Computed values

With r2SCAN+rVV10, we obtain for LaAlS₃ (space group Pnma) a magnetization M of 0.0 Bohr magnetons per atom.
With r2SCAN meta-GGA, we obtain for Nb₃Al₂C (space group P4₁32) a magnetization M of 0.0 Bohr magnetons per atom.
With HSE06 hybrid DFT, we obtain for HfGe₂O₆ (space group P4₂/mnm) a magnetization M of 0.0 Bohr magnetons per atom.
With r2SCAN meta-GGA, we obtain for Bi₄Al₇CrO₁₈ (space group P2) (remark: the magnetic order is undecided) a magnetization M of 0.1 Bohr magnetons per atom.
Calculations on BaBiO(BO3) (space group Pnma) with r2SCAN+rVV10 yield a magnetization M of 0.0 Bohr magnetons per atom.
Calculations on FeCu₃Al₄ (space group P4/mmm) with r2SCAN meta-GGA yield a magnetization M of 0.0 Bohr magnetons per atom.
With HSE06 hybrid DFT, we obtain for NiMnSiO4 (space group Pnma) a magnetization M of 0.0 Bohr magnetons per atom.
Calculations on Pd₄Ge (space group Cmmm) with r2SCAN meta-GGA yield a magnetization M of 0.0 Bohr magnetons per atom.
Calculations on SmAu₂Zn₉ (space group I4₁/amd) with r2SCAN meta-GGA (remark: 4f moments left out) yield a magnetization M of 0.0 Bohr magnetons per atom.
Calculations on Ti3GeO (space group Cmcm) with r2SCAN meta-GGA yield a magnetization M of 0.0 Bohr magnetons per atom.
With r2SCAN meta-GGA, we obtain for Hf₃Ni₇Si₄ (space group C2/m) a magnetization M of 0.0 Bohr magnetons per atom.
With r2SCAN meta-GGA, we obtain for CuPt-ordered InGaP2 (space group R3m) a magnetization M of 0.0 Bohr magnetons per atom.
With r2SCAN meta-GGA, we obtain for rhombohedral LaGaO₃ a magnetization M of 0.0 Bohr magnetons per atom.
With r2SCANh, we obtain for Zn₁₂W₁₁O₄₄(SO₄) (space group C2) a magnetization M of 0.0 Bohr magnetons per atom.
Calculations on Ge2TeSe (space group R3m) with r2SCAN+rVV10 yield a magnetization M of 0.0 Bohr magnetons per atom.
Calculations on Ba2CoWO6 (space group Fm-3m) with r2SCAN meta-GGA yield a magnetization M of 0.0 Bohr magnetons per atom. Experimentally, it has a saturation moment per atom of 0.21 μB (in a saturating field, 1.6 K, pulsed-field magnetization).